First-principles data

Experiment gives Ti3Au (Pm-3m) a volume of 17.83 Å³/atom (diffraction). tetragonal Ti3Au in P4/mmm, No. 123 was studied in EAM (force field) (remark: doubtful: it relaxed to a cell whose proportions differ from the given one's by over 8%), where its volume per atom equals 18.0 Å3/atom.

Pd3MgCu2 in P-3m1 was studied in EAM (force field) (remark: doubtful: it relaxed to a cell whose proportions differ from the given one's by over 8%), where its volume per atom equals 14.9 Å3/atom.

cubic KSrRhH6 in F-43m, No. 216 (+2% biaxial strain in the (110) plane) was studied in DFT-PBEsol, where its volume per atom equals 12.8 Å3/atom.

tetragonal KNaLi2S2 in P4mm, No. 99 was studied in DFT-PBEsol, where its volume per atom equals 19.5 Å3/atom.

Within DFT-r2SCAN, orthorhombic LuSi in Cmcm, No. 63 is found to have a volume per atom of 19.8 Å3/atom.

In experiments on unstrained Ge2N2O (Cmc21), the volume is 13.68 Å³/atom (diffraction). Within DFT-PBEsol, orthorhombic Ge2N2O in Cmc21, No. 36 (-0.8% biaxial strain in the (001) plane) is found to have a volume per atom of 13.7 Å3/atom.

Within PET-OMAD-S (machine-learned potential), InGaPBi in P2221 is found to have a volume per atom of 28.1 Å3/atom.

Within rev-vdW-DF2, orthorhombic Ta5Nb in Cmmm, No. 65 is found to have a volume per atom of 17.9 Å3/atom.

MgCd4Te5 in I-4m2 was studied in optB86b-vdW, where its volume per atom equals 34.9 Å3/atom.

Within SevenNet-l3i5 (machine-learned potential), orthorhombic RhNiAl2 in Pmma, No. 51 is found to have a volume per atom of 13.0 Å3/atom.

Within PET-OMat-S (machine-learned potential), monoclinic InGa2BSb3P in Cm, No. 8 (-1% biaxial strain in the (010) plane) is found to have a volume per atom of 25.8 Å3/atom.

Within DFT-HSE06, TaWRu4Pt2 in I4/mmm is found to have a volume per atom of 14.4 Å3/atom.

Within r2SCAN+rVV10, In3GaAsBi3 in R3m is found to have a volume per atom of 33.7 Å3/atom.

Within DFT-r2SCAN, cubic ordered Ge0.375Sn0.625 in P-43m, No. 215 is found to have a volume per atom of 30.4 Å3/atom.

Within vdW-DF3-opt2, Si5C in I-4m2 is found to have a volume per atom of 16.6 Å3/atom.

Within DFT-r2SCAN, orthorhombic Ca2ZnO3 in Immm, No. 71 is found to have a volume per atom of 12.5 Å3/atom.